Simulation summary

crystal & space group & case & theory & volume [A^3/atom] & expt. \\
\hline
strontium carbide & P4₂/mnm & - & r2SCAN+rVV10 & 20.4 & SrC2 (I4/mmm): volume 19.09 Å³/atom (diffraction) \\
Cd₄ZnS₂Se₃ & Imm2 & - & r2SCAN & 26.1 & - \\
Ca₂PF & Pmmn & +2% biaxial strain parallel to (001) & MACE-MPA-0 (machine-learned potential) & 22.0 & - \\
Cu3Au-type Ir₃Ti & - & +2% biaxial strain parallel to (111) & MACE-MPA-0 (machine-learned potential) & 15.0 & unstrained Ir3Ti (Pm-3m): volume 14.36 Å³/atom (diffraction) \\
La₂S₂Se & Immm & - & PET-OMAD-S (machine-learned potential) & 32.7 & - \\
Pd2GeSi & Pmc21 & - & LDA & 15.0 & - \\
intermetallic Hf₂NiGa₃ & R3̄m & - & optPBE-vdW & 16.2 & - \\
AlGaHgTe₂SSe & P1 & - & PBEsol & 27.6 & - \\
intermetallic Zr₂Zn₃In & Pmm2 & - & SevenNet-0 (machine-learned potential) & 18.8 & - \\
Zn₃Ca₂S₄Se & I4̄m2 & - & MACE-MPA-0+D3(BJ) (machine-learned potential) & 24.0 & - \\
BeO2 & Pa-3 & - & PBEsol & 6.5 & - \\
BiCdS₂I & C2/m & - & LDA & 25.7 & - \\